First-principles data

formula	space group	theory	remark	result	expt.
Co(HSeO₃)₂·2H₂O	No. 14	HSE06 hybrid DFT	-	optical dielectric constant 2.90; real part of the refractive index 1.70; birefringence Δn 0.105; below-gap reflectance 0.068; electronic polarizability 15.9 Å³ per formula unit	-
strontium hydride chloride	No. 129	r2SCAN meta-GGA	-	optical dielectric constant 3.33; ionic dielectric constant 5.23; real part of the refractive index 1.82; birefringence Δn 0.003; below-gap reflectance 0.085; electronic polarizability 6.13 Å³ per formula unit	-
cesium europium trichloride	No. 221	r2SCAN+rVV10 and HSE06	-	optical dielectric constant 2.66; real part of the refractive index 1.63; birefringence Δn 0.000; below-gap reflectance 0.057; electronic polarizability 14.8 Å³ per formula unit; highest infrared-active longitudinal optical mode frequency 276 1/cm	-
V₃MgO₈	No. 15	HSE06 hybrid DFT	-	optical dielectric constant 4.01; real part of the refractive index 2.00; birefringence Δn 0.061; below-gap reflectance 0.111; electronic polarizability 17.8 Å³ per formula unit	-
Cs₂Hg₃I₈·H₂O	No. 8	HSE06 hybrid DFT	-	optical dielectric constant 4.11; real part of the refractive index 2.03; birefringence Δn 0.070; below-gap reflectance 0.115; electronic polarizability 71.0 Å³ per formula unit	-
Cu₂CsI₃	No. 63	r2SCAN and r2SCAN+rVV10	has imaginary modes	optical dielectric constant 4.20; real part of the refractive index 2.05; birefringence Δn 0.078; below-gap reflectance 0.118; electronic polarizability 25.0 Å³ per formula unit; highest infrared-active longitudinal optical mode frequency 158 1/cm	-
2H delafossite copper(I) ferrite	-	r2SCAN+U and HSE06	-	optical dielectric constant 6.19; ionic dielectric constant 7.40; real part of the refractive index 2.49; birefringence Δn 0.203; below-gap reflectance 0.182; electronic polarizability 6.91 Å³ per formula unit	-
AuNbP₂O₈	No. 12	HSE06 hybrid DFT	-	optical dielectric constant 3.06; real part of the refractive index 1.75; birefringence Δn 0.097; below-gap reflectance 0.074; electronic polarizability 18.8 Å³ per formula unit	-
β-CuNa₂P₂O₇	-	HSE06 hybrid DFT	-	optical dielectric constant 2.44; real part of the refractive index 1.56; birefringence Δn 0.015; below-gap reflectance 0.048; electronic polarizability 11.8 Å³ per formula unit	-
palladium(II) metaarsenate	No. 162	HSE06 hybrid DFT	-	optical dielectric constant 4.47; real part of the refractive index 2.11; birefringence Δn 0.031; below-gap reflectance 0.128; electronic polarizability 12.2 Å³ per formula unit	-
Fe2Se3S	Pm	r2SCAN meta-GGA	-	optical dielectric constant 17.8; ionic dielectric constant 4.96; real part of the refractive index 4.22; birefringence Δn 0.549; below-gap reflectance 0.380; electronic polarizability 19.1 Å³ per formula unit	-
UCdBa₂O₆	No. 225	HSE06 hybrid DFT	-	optical dielectric constant 4.05; real part of the refractive index 2.01; birefringence Δn 0.000; below-gap reflectance 0.113; electronic polarizability 19.5 Å³ per formula unit	-
AuCsO	No. 139	r2SCAN and r2SCAN+rVV10	-	optical dielectric constant 3.88; ionic dielectric constant 3.05; real part of the refractive index 1.97; birefringence Δn 0.225; below-gap reflectance 0.107; electronic polarizability 9.13 Å³ per formula unit	-
Ga4As3P	P-43m	HSE06 hybrid DFT	-	optical dielectric constant 10.3; real part of the refractive index 3.21; birefringence Δn 0.000; below-gap reflectance 0.275; electronic polarizability 31.9 Å³ per formula unit	GaAs0.75P0.25 (alloy): refractive index 3.31 (polycrystal, at 1030 nm, 87 K, Se- or Te-doped, n~1e18 cm-3); GaP0.25As0.75 (alloy): electronic permittivity 10.087 (single crystal, 87 K, infrared optical measurement)
orthorhombic bismuth iron oxide	-	HSE06 hybrid DFT	-	optical dielectric constant 6.99; real part of the refractive index 2.64; birefringence Δn 0.042; below-gap reflectance 0.203; electronic polarizability 9.56 Å³ per formula unit	BiFeO3 (R3c): refractive index 2.91 (at 1550 nm, 298 K, polycrystalline film, graded-index model, spectroscopic ellipsometry); BiFeO3 (R3c): size of the birefringence 0.34 (at 550 nm, optically negative, 297 K, retardation measured on an oblique cut)
MoWTe₃Se	No. 156	r2SCAN and r2SCAN+rVV10	-	optical dielectric constant 14.5; ionic dielectric constant 0.80; real part of the refractive index 3.81; birefringence Δn 1.394; below-gap reflectance 0.341; electronic polarizability 28.5 Å³ per formula unit	-